Calculated properties

When rhombohedral SrGeO3 [R32, No. 155] is calculated with PBEsol, the CBM effective mass is 0.34 m0.

We ran PBE on orthorhombic BaPbSn2O6 [Pmm2, No. 25] and found that its volume per atom is 14.4 Å^3/atom.

When tetragonal SrHBr [P4/nmm, No. 129] (on the lattice of SrHI) is calculated with PBE+D3(BJ), the lowest optical phonon frequency at Γ (imaginary shown as negative) is 61.09 1/cm, the mean electronic dielectric constant ε∞ is 3.522 and the long-wavelength index of refraction (isotropic average) is 1.877.

When monoclinic Zn6STe5 [Cm, No. 8] (-1% biaxial strain in the (010) plane) is calculated with PBE, the volume per atom is 27.3 Å^3/atom.

We ran PBEsol on monoclinic Hf2Ti3Mo3N8 [Pm, No. 6] (at 10 GPa) and found that its DOS near EF (about ±0.4 eV) is 0.367 states/eV per atom.

When orthorhombic Fe4Co2PtNi [Amm2, No. 38] (-3.6% uniaxial strain along [100]) is calculated with PBEsol (remark: doubtful), the energy relative to the unstrained structure is 10.05 meV atom⁻¹.

We ran PBEsol on orthorhombic AlB2P2As [Imm2, No. 44] (-3% uniaxial strain along [010], other dimensions held) and found that its theoretical band-gap energy is 0.16 eV.

When rhombohedral C3Si [R3m, No. 160] is calculated with PBEsol, the ΔHf is 0.42 eV/atom.

When orthorhombic NiCu2Al [Cmmm, No. 65] is calculated with WC, the DOS near EF (about ±0.2 eV) is 0.517 states/eV per atom and the Fermi velocity averaged over the Fermi surface is 4.705 10⁵ m/s.

We ran GW (G₀W₀@PBE) on rock salt YN [Fm-3m, No. 225] and found that its theoretical Eg^dir is 1.061 eV. As measured, it has a smallest direct gap of 1.45 eV (powder, optical absorption edge).

We ran r2SCAN+rVV10 on half-Heusler TiCoAs [F-43m, No. 216] (at 10 GPa) and found that its volume per atom is 13.6 Å^3/atom.

When wurtzite BN (at 4 GPa) is calculated with MS2, the volume per atom is 5.8 Å^3/atom. Measurements on BN (F-43m) at ambient pressure find a volume of 5.91 Å³/atom (diffraction).